Mo₂RuB₂ in P4/mbm by r²SCAN → magnetization M 0.3 μB per atom
Cs8AgCu16V7Se32 in P1 by r²SCAN+rVV10 → bulk modulus B 23 GPa
Na3SnO3(NH2) in P-1 by evGW0 → calculated bandgap 5.5 eV
Ba₄ZnSn₁₁O₁₆ in Pm by r²SCANh → calculated E_gap with SO coupling 2.48 eV, density 5.77 g/cm³, E_compound − E_competing phases 87 meV atom⁻¹
LaAgF₄ in P4/mmm, (102)-oriented surface by r²SCAN → surface energy per unit area 0.5 J/m2
ordered CdSn₀.₅Si₀.₅P₂ in I4̄, (110)-oriented surface by r²SCAN → surface energy per unit area 0.8 J/m2
orthorhombic perovskite calcium titanate by r²SCAN → density 4.05 g/cm³, E_compound − E_competing phases -32 meV atom⁻¹, cohesive energy 6.51 eV per atom [measured: density = 4.1 g/cm³ (orthorhombic phase II, 298 K)]
CeCoAl in C2/m, neutral cobalt vacancy by r²SCAN → M_tot(with vacancy) − M_tot(pristine) 1.39 Bohr magnetons
lithium orthothioborate (Li₃BS₃) in Pnma by HSE → calculated smallest direct gap 4.14 eV
Cu₂ZnGeTe₂S₂ in C2 by HSE → calculated smallest direct gap 1.03 eV, calculated E_gap with SO coupling 0.92 eV
Sr2CuF6 in Cmce by r²SCAN+U+rVV10 → density 4.44 g/cm³, E_compound − E_competing phases 3 meV atom⁻¹ [measured: Sr2CuF6 (P-4b2): density = 4.36 g/cm³ (X-ray density, X-ray powder diffraction)]
2H-CuAlO2 in P63/mmc by r²SCAN+rVV10 → energy separation to the next conduction band at the CBM 1.59 eV, smallest energy separation to the next band among states near the valence band maximum 0.00 eV, mh* along the lightest direction 2.68 m_e, mh* along the heaviest direction 6.93 m_e, magnitude of the exchange splitting of the valence band edge 0.00 eV, vertical energy spacing from the valence band edge to the next band below 0.00 eV [measured: CuAlO2 (delafossite 3R, R-3m): hole mass = 0.9 m_e (single crystal, in the basal plane, 300 K, ARPES)]